DFT results

monoclinic Hf2ZrTiS8 [P2/m]; PBE+D3(BJ); hole mass (harmonic mean over directions): 0.581 m_e; shear modulus (Hill average): 28.99 GPa; Young's modulus (Hill average): 70.17 GPa; Poisson's ratio (Hill average): 0.210
rhombohedral LuAl3O6 [R3]; GGA-PBEsol; formation energy: -3.15 eV per atom
cubic Li3La [Pm-3m]; WC; density of states within about 0.2 eV of the Fermi level: 1.634 states/eV per atom; mean Fermi velocity: 1.278 10⁵ m/s
W2Mo2S5Se3, free-standing 2D crystal, εyy = +3.6%, other strain components zero, y in-plane and ⊥ shortest lattice vector; PET-MAD-S 1.6+D3(BJ) (machine-learned potential); energy relative to the unstrained cell: 15.71 meV/atom; uniaxial stress, positive in tension: 4.505 N/m
TiCr3O6 [R3]; r²SCAN; net magnetic moment: 0.20 μB per atom
beta-tin Si [I41/amd]; GGA-PBE; density of states within about 0.2 eV of the Fermi level: 0.356 states/eV per atom; mean Fermi velocity: 12.76 10⁵ m/s
rock-salt germanium monosulfide [Fm-3m]; SevenNet-l3i5 (machine-learned potential); volume: 20.2 Å³ per atom [experimental value: GeS (Pnma): volume = 20.48 Å³/atom (diffraction)]
orthorhombic Mn5NiP4 [Cmc21]; GGA-PBE; net magnetic moment: 0.78 μB per atom
Sn2Ge2SSe3, sheet, -0.5% biaxial strain in its plane; rev-vdW-DF2; mean distance to the nearest neighbour: 2.591 Å; height between the outermost atoms: 8.365 Å; shortest distance from Ge to its first shell of neighbours: 2.418 Å; longest distance from Ge to its first shell of neighbours: 2.650 Å
W3NbS7Se [P3m1]; optB88-vdW (remark: doubtful: it includes the strain energy of another functional's geometry); formation energy: -1.03 eV per atom
orthorhombic Ba2SiO4 [Pnma], +0.75% biaxial strain in the (010) plane; PET-OMAD-S (machine-learned potential); energy relative to the unstrained cell: 0.777 meV/atom; mean in-plane stress, positive in tension: 1.035 GPa
tetragonal CsMn2Bi2 [I4/mmm]; BLYP (remark: not the ground state); net magnetic moment: 1.61 μB per atom
tetragonal SnBi [I-4m2], +3.6% biaxial (100) strain at constant perpendicular cell length; GGA-PBE; density of states within about 0.2 eV of the Fermi level: 0.612 states/eV per atom; mean Fermi velocity: 9.793 10⁵ m/s; energy relative to the unstrained cell: 23.99 meV/atom; mean in-plane stress, positive in tension: 2.927 GPa
rock-salt AgCl [Fm-3m], started as P21/m; GGA-PBE; static dielectric constant: 15.3 [experimental value: static permittivity = 12.3 (cerargyrite)]
monoclinic H2YGaO4 [Pm], -3% biaxial (001) strain at constant perpendicular cell length; GGA-PBE (remark: doubtful); hole mass (harmonic mean over directions): 1.681 m_e
MoO2, sheet; SevenNet-l3i5 (machine-learned potential) (remark: without LO-TO splitting); highest zone-center phonon frequency: 720 cm⁻¹
hexagonal magnesium stannide [P63/mmc], constrained to the Ti2Sn lattice; RPBE; calculated band gap: 0.00 eV [experimental value: unstrained Mg2Sn (antifluorite, Fm-3m): band gap = 0.21 eV (298 K)]
AsCl3 [P212121], -1% uniaxial strain along [001]; rev-vdW-DF2; energy relative to the unstrained cell: 0.161 meV/atom; uniaxial stress, positive in tension: -0.164 GPa
hexagonal CrNb3S6 [P6322], spin-paired calculation; DFT-LDA (remark: doubtful: it includes the strain energy of another functional's geometry); energy relative to the ferromagnetic start: -236.4 meV per Cr atom
tetragonal niobium nitride [I41md]; GGA-PBEsol; bulk modulus: 339 GPa [experimental value: NbN (hexagonal epsilon, P63/mmc): bulk modulus = 373 GPa (ceramic, 300 K, ultrasonic measurements)]
MgGe3O4 [P4mm]; rev-vdW-DF2; mean electron effective mass: 0.45 electron masses
B2Al3As4Sb [Cm]; PBE0 (remark: doubtful: the step to a band edge, which was taken from another method's bands, may not hold here); calculated band gap: 0.48 eV
hcp scandium [P63/mmc], external pressure of 1.5 GPa; MACE-MPA-0 (machine-learned potential); lowest optical phonon at the zone centre (negative if imaginary): 141.6 cm⁻¹
tetragonal NaMgSb [P4/nmm]; MS2; volume: 27.1 Å³ per atom [experimental value: volume = 27.57 Å³/atom (diffraction)]